First-principles data

At the r2SCAN meta-GGA level, Y3AgZn2 (P4/mmm) shows a mean atomic volume of 23.0 Å^3/atom.
According to r2SCAN-L, Bf-TiB has a mean atomic volume of 10.6 Å^3/atom. Experimentally, TiB (Pnma) has a volume of 10.67 Å³/atom (diffraction).
At the r2SCAN+SOC level, GeSiC (P3m1) (at 3 GPa) shows a mean atomic volume of 13.7 Å^3/atom.
According to PET-OMat-S (machine-learned potential), CdHg4Zn3S8 (P3m1) has a mean atomic volume of 24.2 Å^3/atom.
At the MEAM (force field) level, D022 VNi<sub>3</sub> (+1.6% strain applied along the [001] axis) shows a mean atomic volume of 12.1 Å^3/atom. As measured, unstrained VNi3 (I4/mmm) has a volume of 11.31 Å³/atom (diffraction).
At the MACE-MPA-0 (machine-learned potential) level, K2NiF4-type Rb2MgF4 (I4/mmm) (+2% uniaxial strain along [100]) shows a mean atomic volume of 17.3 Å^3/atom.
According to rVV10, Hf2TeSeS8 (P-1) has a mean atomic volume of 23.3 Å^3/atom.
At the DFT (PBEsol) level, Co<sub>2</sub>AlSi<sub>2</sub> (P-3m1) (biaxial ε<sub>∥</sub> = +2%, (0001) plane) shows a mean atomic volume of 12.4 Å^3/atom.
At the TM level, ScIr<sub>2</sub>In (Fm-3m) shows a mean atomic volume of 16.4 Å^3/atom.
At the DFT-LDA level, Co<sub>3</sub>PtSi<sub>8</sub> (Pm-3m) shows a mean atomic volume of 13.0 Å^3/atom.
At the MEAM (force field) level, L12 FePd3 (Pm-3m) shows a mean atomic volume of 14.2 Å^3/atom.
According to PET-OMat-S (machine-learned potential), LaAg<sub>5</sub> (F-43m) has a mean atomic volume of 20.9 Å^3/atom.
At the DFT (PBEsol) level, ordered WSi<sub>0.25</sub>Ge<sub>1.75</sub> (Imm2) shows a mean atomic volume of 14.7 Å^3/atom.
According to AM05, Ca<sub>2</sub>Mg<sub>3</sub>Cu (R-3m) has a mean atomic volume of 24.6 Å^3/atom.
According to HSE06 hybrid DFT, Cu2Ge3O8 (C2/m) (remark: not the ground state) has a mean atomic volume of 10.3 Å^3/atom.
According to vdW-DF3-opt2, OsOI<sub>2</sub> (Immm) has a mean atomic volume of 24.3 Å^3/atom.
According to r2SCAN meta-GGA, Cu<sub>2</sub>SnS<sub>3</sub> (Imm2) (biaxial ε<sub>∥</sub> = +1%, (001) plane) has a mean atomic volume of 20.1 Å^3/atom. In the lab, unstrained Cu2SnS3 (Cc) shows a volume of 20.06 Å³/atom (293 K, diffraction).
According to PET-MAD-S 1.6+D3(BJ) (machine-learned potential), ZnGa<sub>2</sub>SiN<sub>4</sub> (I-42m) has a mean atomic volume of 10.7 Å^3/atom.
According to r2SCAN meta-GGA, Hf<sub>2</sub>TiTaN (P4/mmm) has a mean atomic volume of 16.5 Å^3/atom.
At the DFT (PBEsol) level, Ni<sub>5</sub>Ag (P4/mmm) shows a mean atomic volume of 11.5 Å^3/atom.
At the HSE06 hybrid DFT level, LaTi<sub>2</sub>Rh<sub>2</sub> (Fmmm) shows a mean atomic volume of 19.8 Å^3/atom.
According to PET-MAD-S 1.6+D3(BJ) (machine-learned potential), Ba<sub>5</sub>Sb<sub>4</sub>O<sub>15</sub> (P-3m1) has a mean atomic volume of 14.3 Å^3/atom.
At the PBEsol+U level, LiAgZnGeTe<sub>4</sub> (I-4) shows a mean atomic volume of 29.0 Å^3/atom.
At the HSE06 hybrid DFT level, Pd3Cd (Pmm2) shows a mean atomic volume of 16.0 Å^3/atom.
At the r2SCAN meta-GGA level, Rb<sub>2</sub>Li<sub>2</sub>OBr<sub>2</sub> (I4/mmm) shows a mean atomic volume of 24.1 Å^3/atom.
At the HSE06 hybrid DFT level, AlB2-type YB<sub>2</sub> shows a mean atomic volume of 12.0 Å^3/atom. Experiment gives YB2 (P6/mmm) a volume of 11.98 Å³/atom (diffraction).
At the MACE-MPA-0 (machine-learned potential) level, K<sub>2</sub>H<sub>2</sub>Se (C2/c) shows a mean atomic volume of 24.8 Å^3/atom.
At the r2SCAN meta-GGA level, Na<sub>4</sub>SiCN<sub>4</sub> (C2/m) shows a mean atomic volume of 14.3 Å^3/atom.
According to AM05, TaNi (P4/mmm) has a mean atomic volume of 13.7 Å^3/atom.
According to PBEsol+D3, CsRbLi<sub>4</sub>BiSb (Pmm2) has a mean atomic volume of 29.9 Å^3/atom.
According to DFT (PBEsol), Ba<sub>4</sub>Sr<sub>2</sub>Se<sub>3</sub>Te<sub>3</sub> (P-1) has a mean atomic volume of 36.5 Å^3/atom.
At the DFT (PBEsol) level, In<sub>4</sub>GaP<sub>2</sub>Sb<sub>3</sub> (R3m) (biaxial ε<sub>∥</sub> = +1.6%, (0001) plane) shows a mean atomic volume of 30.2 Å^3/atom.